Calculated properties

Cr3FeS8 in #148
functional: MACE-MPA-0 (machine-learned potential)
modulus of rigidity (Hill average): 71.61 GPa
Hill-averaged Young's modulus: 169.8 GPa
second-order elastic constant C11: 176.9 GPa
second-order elastic constant C12: 29.35 GPa
second-order elastic constant C13: 54.04 GPa
second-order elastic constant C33: 183.4 GPa

VTi2ZrSi8 in #25
functional: MACE-MPA-0 (machine-learned potential)
modulus of rigidity (Hill average): 95.41 GPa
Hill-averaged Young's modulus: 230.6 GPa
Hill-averaged Poisson ratio: 0.209
speed of sound (longitudinal, polycrystalline): 7.664 km/s
isotropic aggregate V_S: 4.650 km/s
Debye temperature from elastic constants: 627.3 K

VTaS5 in #10
functional: PET-MAD-S 1.6 (machine-learned potential)
modulus of rigidity (Hill average): 23.28 GPa
Hill-averaged Young's modulus: 61.23 GPa

Ga4Al2P3As3 in Cm
functional: GFN1-xTB (tight binding)
modulus of rigidity (Hill average): 33.53 GPa
Hill-averaged Young's modulus: 84.95 GPa
Hill-averaged Poisson ratio: 0.267
Vickers hardness (empirical model): 5.063 GPa
speed of sound (longitudinal, polycrystalline): 5.142 km/s
isotropic aggregate V_S: 2.900 km/s

ordered Ta0.5Nb0.5Ru in #123
functional: PET-OMAD-S (machine-learned potential)
modulus of rigidity (Hill average): 75.80 GPa
Hill-averaged Young's modulus: 205.4 GPa
second-order elastic constant C11: 376.3 GPa
second-order elastic constant C12: 146.9 GPa
second-order elastic constant C13: 189.0 GPa
second-order elastic constant C33: 325.1 GPa

HfC in Fm-3m, on the lattice of TaC
functional: MACE-MPA-0 (machine-learned potential)
modulus of rigidity (Hill average): 262.4 GPa
Hill-averaged Young's modulus: 648.8 GPa
second-order elastic constant C11: 845.7 GPa
second-order elastic constant C12: 192.2 GPa
second-order elastic constant C44: 226.5 GPa
Hill-averaged Poisson ratio: 0.236
measured: unstrained HfC (B1 NaCl, Fm-3m): shear modulus = 195 GPa (298 K), C11 = 500 GPa (298 K), C12 = 114 GPa (298 K); unstrained HfC (Fm-3m): Young's modulus = 464 GPa, C44 = 180 GPa; unstrained HfC (rock salt, Fm-3m): Poisson's ratio = 0.17

Sc4YN5 in #166
functional: PET-OMat-S (machine-learned potential)
modulus of rigidity (Hill average): 140.4 GPa
Hill-averaged Young's modulus: 335.9 GPa
second-order elastic constant C11: 372.9 GPa
second-order elastic constant C12: 94.49 GPa
second-order elastic constant C13: 82.94 GPa
second-order elastic constant C33: 388.9 GPa

ordered Sn0.5Ge0.5O2 in #65
functional: GGA-PBEsol
modulus of rigidity (Hill average): 106.9 GPa
Hill-averaged Young's modulus: 275.4 GPa
Hill-averaged Poisson ratio: 0.288
speed of sound (longitudinal, polycrystalline): 7.402 km/s
isotropic aggregate V_S: 4.037 km/s

NbTa2ZrN4 in #10
functional: MACE-MPA-0 (machine-learned potential)
modulus of rigidity (Hill average): 58.89 GPa
Hill-averaged Young's modulus: 166.5 GPa
Hill-averaged Poisson ratio: 0.414
speed of sound (longitudinal, polycrystalline): 6.012 km/s
isotropic aggregate V_S: 2.308 km/s
Debye temperature from elastic constants: 347.2 K

K2TaSbO6 in P4/mmm
functional: GGA-PBE
modulus of rigidity (Hill average): 117.0 GPa
Hill-averaged Young's modulus: 283.5 GPa
second-order elastic constant C11: 366.0 GPa
second-order elastic constant C12: 63.86 GPa
second-order elastic constant C13: 62.55 GPa

MgZnAl4O8 in F-43m
functional: MACE-MPA-0+D3(BJ) (machine-learned potential)
modulus of rigidity (Hill average): 101.4 GPa
Hill-averaged Young's modulus: 261.0 GPa
second-order elastic constant C11: 289.2 GPa
second-order elastic constant C12: 161.3 GPa
second-order elastic constant C44: 138.2 GPa

NaMnO2 in C2/m, on the lattice of NaNiO2
functional: PET-OMat-S (machine-learned potential)
modulus of rigidity (Hill average): 79.61 GPa
Hill-averaged Young's modulus: 201.4 GPa
Hill-averaged Poisson ratio: 0.265
speed of sound (longitudinal, polycrystalline): 7.473 km/s
isotropic aggregate V_S: 4.224 km/s
Debye temperature from elastic constants: 644.4 K

VNbN2 in #174
functional: PET-OMat-S (machine-learned potential)
modulus of rigidity (Hill average): 220.6 GPa
Hill-averaged Young's modulus: 538.3 GPa
second-order elastic constant C11: 597.5 GPa
second-order elastic constant C12: 165.1 GPa
second-order elastic constant C13: 149.8 GPa
second-order elastic constant C33: 779.0 GPa

Pd5CoFe4 in #123
functional: PET-OMat-S (machine-learned potential)
modulus of rigidity (Hill average): 75.05 GPa
Hill-averaged Young's modulus: 191.3 GPa
second-order elastic constant C11: 273.2 GPa
second-order elastic constant C12: 35.38 GPa
second-order elastic constant C13: 108.3 GPa
second-order elastic constant C33: 222.1 GPa

ZnCuO2 in #187
functional: MACE-MPA-0 (machine-learned potential)
remark: doubtful: the cell is unstable against strain in DFT
modulus of rigidity (Hill average): 22.26 GPa
Hill-averaged Young's modulus: 63.60 GPa
second-order elastic constant C11: 167.3 GPa
second-order elastic constant C12: 152.8 GPa
second-order elastic constant C13: 126.3 GPa
second-order elastic constant C33: 191.7 GPa

PbSi2C2Sn in #156
functional: SevenNet-l3i5 (machine-learned potential)
modulus of rigidity (Hill average): 16.56 GPa
Hill-averaged Young's modulus: 46.71 GPa
second-order elastic constant C11: 157.8 GPa
second-order elastic constant C12: 81.66 GPa
second-order elastic constant C13: 49.43 GPa
second-order elastic constant C33: 123.4 GPa

hexagonal tungsten monocarbide
functional: MACE-MPA-0 (machine-learned potential)
modulus of rigidity (Hill average): 255.9 GPa
Hill-averaged Young's modulus: 655.1 GPa
second-order elastic constant C11: 833.7 GPa
second-order elastic constant C12: 306.1 GPa
second-order elastic constant C13: 313.0 GPa
second-order elastic constant C33: 942.7 GPa
measured: shear modulus = 262 GPa (298 K), Young's modulus = 708.04 GPa (hexagonal, 293 K), C11 = 720 GPa (single crystal), C12 = 254 GPa (single crystal), C13 = 267 GPa (single crystal), C33 = 972 GPa (single crystal, ultrasonic pulse-echo)

ordered In0.4Ga0.6P in #160
functional: PET-OMat-S (machine-learned potential)
modulus of rigidity (Hill average): 38.12 GPa
Hill-averaged Young's modulus: 96.07 GPa
second-order elastic constant C11: 121.2 GPa
second-order elastic constant C12: 40.35 GPa
second-order elastic constant C13: 34.16 GPa
second-order elastic constant C33: 141.8 GPa

baddeleyite-type hafnium dioxide
functional: MACE-MPA-0 (machine-learned potential)
modulus of rigidity (Hill average): 92.18 GPa
Hill-averaged Young's modulus: 240.6 GPa
Hill-averaged Poisson ratio: 0.305
speed of sound (longitudinal, polycrystalline): 5.757 km/s
isotropic aggregate V_S: 3.050 km/s
Debye temperature from elastic constants: 446.3 K
measured: shear modulus = 109.2 GPa (powder, sonic resonance at room temperature), Young's modulus = 240 GPa (monoclinic, 298 K), Debye temperature = 484 K (polycrystal, from elastic constants, from sonic-resonance elastic moduli); HfO2 (phase not stated): Poisson's ratio = 0.2

trigonal Se in P3221
functional: PET-OMat-S+D3(BJ) (machine-learned potential)
modulus of rigidity (Hill average): 14.97 GPa
Hill-averaged Young's modulus: 37.41 GPa
second-order elastic constant C11: 34.64 GPa
second-order elastic constant C12: 9.84 GPa
second-order elastic constant C13: 22.10 GPa
second-order elastic constant C33: 70.17 GPa
measured: shear modulus = 6.46 GPa (gray), Young's modulus = 23.4 GPa (hexagonal, isotropic average from single-crystal elastic constants, ultrasonics), C11 = 18.6 GPa (trigonal, single crystal, 298 K), C12 = 7.3 GPa (trigonal, single crystal, 298 K), C13 = 20.2 GPa (at room temperature, on a single crystal), C33 = 76.1 GPa (trigonal, single crystal, 298 K)

HfZrNb2O8 in C222
functional: SevenNet-0 (machine-learned potential)
modulus of rigidity (Hill average): 27.33 GPa
Hill-averaged Young's modulus: 77.40 GPa
Hill-averaged Poisson ratio: 0.416
speed of sound (longitudinal, polycrystalline): 5.730 km/s
isotropic aggregate V_S: 2.174 km/s
Debye temperature from elastic constants: 304.9 K

AlScYN3 in #156
functional: GGA-PBE
modulus of rigidity (Hill average): 109.6 GPa
Hill-averaged Young's modulus: 275.7 GPa
second-order elastic constant C11: 348.9 GPa
second-order elastic constant C12: 126.5 GPa
second-order elastic constant C13: 86.79 GPa

BiGaMg10 in #5
functional: SevenNet-0 (machine-learned potential)
modulus of rigidity (Hill average): 7.17 GPa
Hill-averaged Young's modulus: 20.23 GPa

ordered PdGe0.25Si0.75 in #6
functional: PET-OMat-S (machine-learned potential)
modulus of rigidity (Hill average): 48.51 GPa
Hill-averaged Young's modulus: 130.2 GPa